Computed values

Within HSE, Ba3Ti2O7 in I4/mmm, no. 139 is found to have a calculated Eg^dir of 3.45 eV, a crystal density of 6.07 g/cc and an energy above the lowest-energy combination of other phases of 20 meV atom⁻¹. Within r²SCAN+rVV10, a CaSnSe2(0001) slab in R-3m, no. 166 is found to have a surface energy σ of 0.4 J/m2. Within r²SCAN, Fe5Ga2Si in I4/mmm is found to have an average volume per atom of 12 Å³/atom. K2(BF4)F2 in Cm was studied in HSE, where its calculated energy gap equals 4.7 eV. a corundum-type Mg4Ta2O9(10-10) slab was studied in r²SCAN, where its surface energy σ equals 1.4 J/m2. a Zr2Ni7(20-1) slab in C2/m, no. 12 (NM calculation) was studied in r²SCAN, where its surface energy σ equals 2.3 J/m2. Within r²SCAN+rVV10, the neutral antimony vacancy in Ge3SbTe6 in P21/m, no. 11 is found to have a vacancy-induced Δμ_tot of 0.00 μB. Li3Zn2SbO6 in C2/m, no. 12 was studied in derived from HSE06, and from the study of self-trapping (r²SCAN+rVV10, with the carrier's self-interaction removed), with any spin-orbit correction, where its calculated band gap (including any spin-orbit correction) minus the self-trapped hole level depth equals 2.89 eV. Within HSE06+D3, Mg7HgIn8Se16S4 in P3m1, no. 156 is found to have a formation energy of -0.9 eV per atom. TiV3O9 in Cc, no. 9 (element: V) was studied in PBEsol+U+V (U and V by linear response), where its band gap calculated with PBEsol+U+V equals 2.43 eV. a RbInTe(101) slab in Pnma, no. 62 was studied in HSE06, as a correction to r²SCAN+rVV10, where its E_vac − E_VBM (HSE06) equals 3.21 eV and its depth of the HSE06 conduction band edge below the vacuum level at the most stable surface equals 2.08 eV. a Ba3Te4O11(100) slab in P-1, no. 2 was studied in r²SCAN+rVV10, where its surface energy σ equals 0.5 J/m2. CaGeSe2 in Pnma, no. 62 was studied in HSE, where its calculated Eg^dir equals 1.65 eV and its calculated band gap in the presence of spin-orbit coupling equals 1.61 eV. Interstitial sulfur in MoRu3 in P-6m2, no. 187 was studied in r²SCAN, where its interstitial sulfur binding energy equals -2.05 eV, its volume occupied by a single inserted S atom equals 17.4 Å^3 and its difference in total cell magnetic moment (with minus without one interstitial S atom) equals 0.00 μB. Within r²SCAN, PrPt3P in P4/nmm, no. 129 is found to have an elongation of the equilibrium morphology of 1.15, a flatness of the Wulff construction of 1, a percentage of total facet area from the dominant form in the equilibrium morphology of 90 %, a weighted surface energy of the Wulff shape of 1.06 J/m2, an E_form (5 nm NP) of -0.925 eV per atom and a sphericity Ψ of the equilibrium particle shape of 0.88. Zr16B in P-3m1, no. 164 (NM calculation) was studied in r²SCAN, where its average volume per atom equals 23 Å³/atom. Ag2Al2Te3Se in C2, no. 5 was studied in G0W0 with spin-orbit coupling, where its calculated energy gap equals 2.2 eV. The (0001) surface of BaThPd2P2 in P63/mmc was studied in r²SCAN (remark: on (0001), S next to Ba, H to P), where its adsorption energy ΔE_ads of H2S dissociated into neighboring fragments, calculated with r2SCAN equals -1.85 eV. Within r²SCAN, Sr2AlO3Br in P21/c, no. 14 is found to have an average volume per atom of 20 Å³/atom. Within RPBE, a HfVAs(210) slab in Pnma, no. 62 (remark: on (210), next to Hf and V) is found to have an E_ads(dissociated CH4, adjacent fragments, RPBE) of -0.55 eV. Within r²SCAN, Na8Cu5O10 in Cm, no. 8 is found to have an average volume per atom of 13 Å³/atom. CdGa4Sb4Se in Cm was studied in r²SCAN+rVV10, where its G equals 30 GPa and its Young modulus equals 75 GPa. Within DFT-LDA, C54 TiGe2 in Fddd (compare: mixture) is found to have a LDA equilibrium volume of 15.08 Å³/atom and an E_f (LDA) of -0.523 eV per atom. As measured, TiGe2 (Fddd) has a volume of 15.97 Å³/atom (diffraction). Ta2PdSe5 in Cmcm, no. 63 was studied in r²SCAN+rVV10, where its elongation of the equilibrium morphology equals 1.33, its flatness of the Wulff construction equals 3.07, its percentage of total facet area from the dominant form in the equilibrium morphology equals 56 %, its weighted surface energy of the Wulff shape equals 0.36 J/m2, its E_form (5 nm NP) equals -0.706 eV per atom and its sphericity Ψ of the equilibrium particle shape equals 0.72.